Calculated properties

Mg3ZnF8 in Immm
functional: HSE06@PBE
calculated bandgap: 8.1 eV

tantalum disulphide, neutral antisite S on the Ta sublattice (STa) in a sheet, 36 atoms per supercell
functional: r2SCAN meta-GGA
density of electronic states g(E) within roughly 0.4 eV on either side of the Fermi level: 0.400 states/eV per atom

Sn2Si3C5 in R3m, neutral antisite C on the Si sublattice (CSi) (site 2 of 3), 30-atom simulation cell, with respect to the elemental phases
functional: PET-OMat-S (machine-learned potential)
formation enthalpy: 4.6 eV

SiGe3 in P3m1, (11-20) face, hydrogen-terminated film, 6.0 Å thick
functional: DFT (PBE)
surface energy referenced to the bulk and molecular H2: 0.285 J/m^2

BaCd2P2 in P-3m1, (10-11) surface, 6.9 Å film
functional: PBE+D4
calculated Eg (direct): 1.020 eV
observed: bulk BaCd2P2 (P-3m1): band gap = 1.46 eV (powder, photoluminescence)

SnGe4Si7 in Cm, P replacing Si (PSi) (site 2 of 7), x_P = 7.14%
functional: r2SCAN meta-GGA
unit cell dimension a: 20.44 Å
unit-cell edge length b: 3.960 Å
length of lattice vector c: 6.883 Å
average bond length at the dopant site (4 nearest neighbors): 2.384 Å
volumetric strain based on volume per atom: -0.614 %

TiNb3Ru6Al2 in P-3m1
functional: PET-OMat-S (machine-learned potential)
compression modulus: 217 GPa

scandium monosulphide, thin (110)-oriented layer, approximately 11 Å thick
functional: DFT (PBE)
density of electronic states g(E) within roughly 0.2 eV on either side of the Fermi level: 0.475 states/eV per atom

Y2Sc3N5 in C2/m
functional: PET-MAD-S 1.6 (machine-learned potential)
shear modulus (VRH average): 138.5 GPa
E_Hill: 323.6 GPa
Poisson's ratio (Voigt–Reuss–Hill average): 0.168
longitudinal sound speed in the polycrystalline material: 8.334 km s⁻¹
polycrystalline shear wave velocity: 5.263 km s⁻¹
elastic Debye temperature θD: 738.9 K

HfTi3S4O4 in Cmmm
functional: DFT (PBE)
remark: doubtful: the cell and its end members may not have kept one structure
HfTi3O8–HfTi3S8 mixing energy (Cmmm endmembers as reference): 136.5 meV per atom

Co2Cu in P2/m
functional: DFT (PBE)
density of electronic states g(E) within roughly 0.2 eV on either side of the Fermi level: 1.119 states/eV per atom
spin polarization around the Fermi energy: -71.11 %
maximum atom-resolved spin moment: 1.742 μ_B

NiCu6 in C2/m
functional: WC
remark: doubtful: it includes the strain energy of another functional's geometry
formation energy from the elements: 0.0 eV/atom

Ca2In2SbAs in Pm
functional: DFT (PBEsol)
ρ_calc: 4.902 g cm⁻³
avg. NN distance rNN: 2.875 Å
average bond length from Sb to its 7 closest atoms: 3.096 Å
average bond length from As to its 7 closest atoms: 3.021 Å

PtNiSi2 in P4mm, (110) face, slab thickness = 9.2 Å
functional: DFT-LDA
WF: 5.1 eV

HfTiVN3 in Imm2
functional: optB88-vdW
density of electronic states g(E) within roughly 0.2 eV on either side of the Fermi level: 0.516 states/eV per atom
spin polarization around the Fermi energy: 16.00 %
maximum atom-resolved spin moment: 1.141 μ_B

β-trisilicon tetranitride in P6_3/m, In replacing Si (InSi), 1/12 substitution
functional: DFT (PBEsol)
calculated widest band gap in the vicinity of the Fermi level: 3.952 eV
calculated occupied-unoccupied gap: 0.000 eV
observed: undoped Si3N4 (amorphous): band gap = 5.0 eV (approximate value)

orthorhombic PtSi in Pnma, neutral Si-on-Pt antisite, 32-atom cell, Pt-rich
functional: DFT (PBE)
remark: doubtful: it includes the strain energy of another functional's geometry
formation enthalpy: 4.5 eV

AgCu2Al3 in P2/m, (110) surface, 7.1 Å film
functional: DFT-LDA
density of electronic states g(E) within roughly 0.2 eV on either side of the Fermi level: 0.267 states/eV per atom

SbAsP2 in P1, nanosheet, 1-layer
functional: r2SCAN+D3(BJ)
remark: doubtful
conduction band minimum below the vacuum level: 3.3 eV

LiAg2Ga in Fm-3m
functional: LDA (VWN)
density of electronic states g(E) within roughly 0.2 eV on either side of the Fermi level: 0.281 states/eV per atom
avg. Fermi velocity vF: 11.77 10⁵ m/s

AlNbO4 in Pnc2, Zn substituting for Al, 1 in 4
functional: r2SCAN meta-GGA
net spin magnetisation per cell: 1 μ_B
maximum atom-resolved spin moment: 0.353 μ_B

BaSrTiHfO6 in I-4, (100) face, slab thickness = 5.7 Å
functional: MACE-MPA-0 (machine-learned potential)
surface energy γ: 0.8 J/m^2

carborundum in Imm2, neutral C vacancy (VC) (site 2 of 3), Si-rich environment, 30 atoms per supercell
functional: PET-OMat-S (machine-learned potential)
formation enthalpy: 2.6 eV

AlGaAs2 in Cm, Si replacing Ga (SiGa) (site 1 of 2), x_Si = 12.5%
functional: r2SCAN meta-GGA
unit cell dimension a: 14.83 Å
unit-cell edge length b: 4.023 Å
length of lattice vector c: 6.919 Å
average bond length at the dopant site (4 nearest neighbors): 2.411 Å
volumetric strain based on volume per atom: -0.071 %

SnSiGe2 in R3m, (11-20) face, hydrogen-terminated film, 4.1 Å thick
functional: optB88-vdW
IP: 4.9 eV

Ge2SiN4 in P2_1/m, (010) face, slab thickness = 4.5 Å
functional: HSE06@PBE
IP: 6.8 eV

NaLiH2 in P4/mmm
functional: r2SCAN meta-GGA
mean atomic volume: 11 Å³ per atom

MgZnSiGeO6 in R3
functional: DFT-LDA
remark: doubtful: it includes the strain energy of another functional's geometry
MgZnGe2O6–MgZnSi2O6 mixing energy (R3 endmembers as reference): 4.930 meV per atom

YSc4Al3N8 in Pm
functional: DFT (PBEsol)
ρ_calc: 4.526 g cm⁻³
avg. NN distance rNN: 2.141 Å
unit cell dimension a: 5.395 Å
unit-cell edge length b: 3.100 Å
length of lattice vector c: 10.27 Å
angle between the a and c axes of the conventional cell: 99.49 °

carbon in R-3m, nanosheet, 2-layer
functional: DFT (PBEsol)
WF: 4.6 eV
observed: C (bilayer graphene, P63/mmc): work function = 4.37 eV (few layers, film, 2 layers, 300 K, scanning Kelvin probe microscopy with gold-calibrated tip)

HfNb2Mo3N6 in P-6m2, C substituting for N (site 1 of 3), 16.7% C
functional: TPSS
density of electronic states g(E) within roughly 0.4 eV on either side of the Fermi level: 0.404 states/eV per atom

Fe3CoPdNi in Cm, (010) face, slab thickness = 5.4 Å
functional: EAM (force field)
surface energy γ: 1.7 J/m^2